Crystal  Space group  System  Method  E_form [eV per atom]  measured
K2CdSiTe4  I-42m, tetragonal  -  r2SCAN+rVV10  -0.74  -
CuCdO2Br  Cmcm  -  r2SCAN+rVV10  -0.86  -
Mg2SiS4  Pna2_1, orthorhombic  -  r²SCAN  -1.24  -
Ba2FeWO6  P4mm, tetragonal  -  HSE  -2.49  -
LiMnF3  R3  -  r²SCAN  -2.96  -
BeHF  C2/m, monoclinic  -  r2SCAN+rVV10  -1.75  -
VRe5B3  C222, orthorhombic  -  r²SCAN  -0.37  -
Li2CuTaSe4  I222  -  vdW-DF-cx  -0.77  -
Pd2Cu  I4/mmm  -  r²SCAN  -0.08  -
GdMg3Rh5B  P2/m, monoclinic  -  r²SCAN  -0.55  -
AlP3O9  R-3  -  r2SCAN+rVV10  -2.55  -
CsTi2Cl9  R3m, rhombohedral  no spin  GGA-PBE  -1.74  -
Mg2RuB2  P4/mbm, tetragonal  -  r²SCAN  0.03  -
SrZn2Sb2  P-3m1  -  GGA-PBE  -0.49  -
TaVRu2  P4/mmm, tetragonal  -  GGA-PBE  -0.24  -
CuCoO2  C2/m, monoclinic  -  r2SCAN+U  -1.01  -
Si5As2P2H8  C2, monoclinic  -  r²SCAN  -0.05  -
HfIrSi  Pnma, orthorhombic  -  r²SCAN  -1.16  -
CoGaCrO4  Imma  -  r²SCAN  -1.98  -
BeVSiO4  Cmcm, orthorhombic  -  r2SCAN+U  -2.79  -
SnSe  Immm, orthorhombic  -  r²SCAN  -0.29  SnSe (Pnma): formation enthalpy -91 kJ/mol (298 K, thermochemical tables)
Pb2O3  R-3c  -  r²SCAN  -1.07  Pb2O3 (P21/c): formation enthalpy -491.7 kJ/mol (298 K)
CdCN2  R-3m  -  HSEsol  0.06  -
Mn2CrCl7  R-3m  -  r2SCAN+rVV10  -1.50  -
YB3C3  Pm-3n, cubic  no spin  GGA-PBE  -0.06  -
SiPNCl6  P-1, triclinic  -  r2SCAN+D4  -1.06  -
MoS3  Im-3, cubic  -  GGA-PBE  -0.35  MoS3 (phase not stated): formation enthalpy -61.2 kcal/mol (298 K)
RbLiZnCl4  I-4, tetragonal  -  r2SCANh  -1.88  -
Zr5BeIn3  P6_3/mcm, hexagonal  -  r²SCAN  -0.35  -
rutile-type CoO2  -  -  r²SCAN  -1.12  -
CoNi3Pt4  P4/mmm  -  r²SCAN  -0.13  -
LuPb3  I4/mmm  -  r²SCAN  -0.22  -